{"compound": "RhAl", "space_group": "P3m1", "method": "DFT (PBEsol)", "300 K lattice-scattering resistivity in the basal plane [μΩ-cm]": 8.904, "phonon-induced electrical resistivity in the c direction at 300 K [μΩ-cm]": 29.33, "EPC constant λ": 0.363, "electron mean free path at 300 K [nm]": 7.460}
{"compound": "calcium oxide", "system": "under an applied pressure of 12 GPa", "method": "DFT (PBEsol)", "incompressibility [GPa]": 166, "measured": "CaO (lime, Fm-3m) at ambient pressure: bulk modulus = 105.9 GPa (adiabatic, ultrasonic)"}
{"compound": "marcasite-type ruthenium diarsenide", "space_group": "Pnnm, no. 58", "method": "GW (G₀W₀@PBEsol)", "theoretical bandgap [eV]": 0.78, "measured": "optical gap = 0.8 eV (300 K, direct, approximate)"}
{"compound": "3C-silicon carbide", "space_group": "F-43m, no. 216", "system": "(001) in-plane biaxial strain of +1%", "method": "DFT (PBEsol)", "remark": "doubtful: the result may have an error that comes from the set-up or the analysis", "effective mass of electrons [m0]": 0.30, "measured": "unstrained SiC (zincblende, F-43m): electron mass = 0.31 m_e"}
{"compound": "hexagonal close-packed osmium", "system": "under an applied pressure of 1.5 GPa", "method": "DFT (PBEsol)", "300 K lattice-scattering resistivity in the basal plane [μΩ-cm]": 7.903, "phonon-induced electrical resistivity in the c direction at 300 K [μΩ-cm]": 5.299, "EPC constant λ": 0.408, "electron mean free path at 300 K [nm]": 8.815, "measured": "Os (P63/mmc) at ambient pressure: resistivity = 9.1 μΩ cm (295 K, residual resistivity subtracted), electron–phonon coupling constant = 0.39 (by McMillan's formula); Os (hexagonal, P63/mmc) at ambient pressure: resistivity = 9.5 μΩ cm (298 K)"}
{"compound": "Ni2Ga3", "space_group": "P-3m1", "system": "+2% biaxial strain in the (0001) plane", "method": "DFT (PBEsol)", "a-axis length [Å]": 4.084, "lattice parameter c [Å]": 4.811, "density [g/cc]": 7.805, "mean nearest-neighbour (NN) spacing [Å]": 2.413, "d_min(Ga–first shell) [Å]": 2.403, "d_max from Ga to its first coordination shell [Å]": 2.927, "measured": "unstrained Ni2Ga3 (β', trigonal or hexagonal, P-3m1): a = 4.054, c = 4.882 Å"}
{"compound": "Ti2CS MAX phase", "system": "under biaxial strain of +2% in the (0001) plane, other dimensions fixed", "method": "DFT (PBEsol)", "300 K lattice-scattering resistivity in the basal plane [μΩ-cm]": 16.61, "phonon-induced electrical resistivity in the c direction at 300 K [μΩ-cm]": 22.12, "EPC constant λ": 0.117, "electron mean free path at 300 K [nm]": 18.00, "measured": "unstrained Ti2CS (211 MAX phase, P63/mmc): resistivity = 52 μΩ cm (300 K); unstrained Ti2CS (MAX phase, P63/mmc): resistivity = 52 μΩ cm (300 K, residual resistivity ratio 2.3)"}
{"compound": "intermetallic Ti2Ag", "space_group": "I4/mmm, no. 139", "method": "DFT (PBEsol)", "cell volume per atom [Å^3/atom]": 16.6}
{"compound": "NaCl-type sodium bromide", "method": "PET-MAD-S 1.6 (machine-learned potential)", "cell volume per atom [Å^3/atom]": 26.3, "measured": "volume = 26.64 Å³/atom (diffraction)"}
{"compound": "intermetallic CoRuAl2", "space_group": "P4/mmm, no. 123", "system": "m/n superlattice, m = 1, n = 1", "method": "DFT (r2SCAN)", "directionally averaged resistivity–mean free path product [10⁻¹⁶ Ω m²]": 10.50, "basal-plane ρλ [10⁻¹⁶ Ω m²]": 9.412, "c-axis resistivity scaling figure of merit (ρ_0λ) [10⁻¹⁶ Ω m²]": 13.67, "Hill-averaged Poisson ratio": 0.244, "polycrystalline longitudinal sound velocity [km s⁻¹]": 7.210, "S-wave velocity of the polycrystalline material [km s⁻¹]": 4.193}
{"compound": "intermetallic LaAg", "space_group": "Pm-3m, no. 221", "method": "PET-OMAD-S (machine-learned potential)", "cell volume per atom [Å^3/atom]": 26.7, "measured": "volume = 26.58 Å³/atom (diffraction)"}
{"compound": "VTaCN", "space_group": "P-6m2, no. 187", "method": "DFT (PBEsol)", "Debye temperature Θ_D from the average sound velocity [K]": 494.5}
{"compound": "Al2SbP", "space_group": "P3m1", "method": "DFT (PBEsol)", "remark": "doubtful", "linear thermal expansivity normal to the c-axis at 300 K [×10⁻⁶ K⁻¹]": 3.744, "linear thermal expansivity along c at 300 K [×10⁻⁶ K⁻¹]": 2.008}
{"compound": "intermetallic TaAgCo2", "space_group": "P4/mmm, no. 123", "system": "lattice fixed to that of TaRuCo2", "method": "DFT (PBEsol)", "magnetic moment [μB per atom]": 0.00}
{"compound": "InGa2PBi2", "space_group": "I-4m2", "method": "DFT (LDA)", "enthalpy of formation [eV atom⁻¹]": -0.01}
{"compound": "TiTa2C3", "space_group": "P-3m1", "system": "on the lattice of ZrTa2C3", "method": "DFT (PBEsol)", "300 K lattice-scattering resistivity in the basal plane [μΩ-cm]": 25.04, "phonon-induced electrical resistivity in the c direction at 300 K [μΩ-cm]": 24.01, "EPC constant λ": 0.746, "electron mean free path at 300 K [nm]": 3.825}
{"compound": "anti-CdCl2-type cesium oxide", "space_group": "R-3m, no. 166", "method": "DFT (PBEsol)", "a-axis length [Å]": 4.125, "lattice parameter c [Å]": 20.64, "density [g/cc]": 4.616, "mean nearest-neighbour (NN) spacing [Å]": 2.821, "d_min(Cs–first shell) [Å]": 2.821, "d_max from Cs to its first coordination shell [Å]": 2.821, "measured": "a = 4.256, c = 18.99 Å (X-ray powder diffraction), density = 4.65 g/cm³ (hexagonal, 298 K)"}
{"compound": "CaAlSiH", "space_group": "P3m1, no. 156", "system": "(0001) in-plane biaxial strain of -1%", "method": "HSE06@PBE", "theoretical direct gap E_g,dir [eV]": 1.769}
{"compound": "ScGaAl2N4", "space_group": "R3m", "method": "DFT (PBEsol)", "density [g/cc]": 5.020, "mean nearest-neighbour (NN) spacing [Å]": 2.082, "a-axis length [Å]": 2.980, "lattice parameter c [Å]": 29.00, "average of the 6 shortest interatomic distances from the Ga site [Å]": 2.109}
{"compound": "gallium aluminum arsenide (GaAl2As3)", "space_group": "P3m1, no. 156", "method": "HSE06@PBE", "theoretical direct gap E_g,dir [eV]": 1.892}
{"compound": "platinum", "method": "DFT (r2SCAN)", "cell volume per atom [Å^3/atom]": 15.3, "measured": "volume = 15.08 Å³/atom (diffraction)"}
{"compound": "MAX-phase Ti2AlN", "method": "DFT (r2SCAN)", "300 K lattice-scattering resistivity in the basal plane [μΩ-cm]": 16.14, "phonon-induced electrical resistivity in the c direction at 300 K [μΩ-cm]": 24.26, "EPC constant λ": 0.282, "electron mean free path at 300 K [nm]": 8.204, "measured": "resistivity = 34.3 μΩ cm (300 K, residual resistivity ratio 2.8)"}
{"compound": "B2 LuAu", "method": "DFT (PBEsol)", "EPC constant λ": 0.445, "electron mean free path at 300 K [nm]": 6.387}
{"compound": "indium antimonide", "system": "under an applied pressure of 2 GPa", "method": "PET-OMAD-S (machine-learned potential)", "cell volume per atom [Å^3/atom]": 33.0, "measured": "InSb (F-43m) at ambient pressure: volume = 33.98 Å³/atom (diffraction)"}